We ran MACE-MPA-0+D3(BJ) (machine-learned potential) on Ba₂SrTi₃O₉ (space group No. 164) and found that its E_form is -3.34 eV/atom. When PdNiSi₂ (space group No. 11) is calculated with r2SCAN meta-GGA, the density of states N(E) averaged over approximately E_F ± 0.4 eV is 0.267 states/eV per atom. We ran SCAN on TaWS₄ (space group No. 187) and found that its theoretical band gap is 0.00 eV. When A15 V₃Al (at the lattice parameters of V₃Ga) is calculated with DFT (PBE), the spin polarization near E_F is -0.59 % and the highest spin magnetic moment among all atomic sites is 0.271 μ_B. When Pb₃HfTi₂O₉ (space group No. 65) is calculated with SevenNet-0 (machine-learned potential), the cell volume per atom is 13.2 Å3/atom. When YSc₂N₃ (space group No. 164) (+1% biaxial strain in (0001), no Poisson relaxation) is calculated with DFT (PBEsol), the average nearest-neighbor distance ⟨d_NN⟩ is 2.303 Å, the shortest Y–neighbor distance in the first coordination shell is 2.379 Å and the largest Y–ligand distance in the first coordination shell is 2.380 Å. We ran r2SCAN meta-GGA on thallium (space group No. 194) and found that its density of states N(E) averaged over approximately E_F ± 0.2 eV is 0.408 states/eV per atom. In the lab, unstrained CuI (P63mc) shows a volume of 28.51 Å³/atom (diffraction). When wurtzite copper(I) iodide (under uniaxial strain of +2% in the [0001] direction) is calculated with DFT-LDA, the cell volume per atom is 25.5 Å3/atom. We ran DFT (PBEsol) on Pb2ZrTiO6 (space group P4mm) (+0.8% biaxial strain in the (001) plane) (remark: doubtful) and found that its average electron effective mass is 0.84 m0. When half-Heusler TiNiSi is calculated with DFT (PBEsol), the elastic constant C44 is 108.8 GPa, the ν_VRH is 0.254, the aggregate compressional wave velocity V_P is 7.554 km/s, the polycrystalline transverse sound velocity is 4.336 km/s and the elastic Debye temperature θ_D is 595.0 K. When Hf₂CGe (space group No. 44) is calculated with DFT-LDA, the density of states N(E) averaged over approximately E_F ± 0.2 eV is 0.698 states/eV per atom and the average Fermi velocity is 3.363 10⁵ m/s. When Sr₂HfTiO₆ (space group No. 38) is calculated with MACE-MPA-0 (machine-learned potential), the incompressibility is 134 GPa.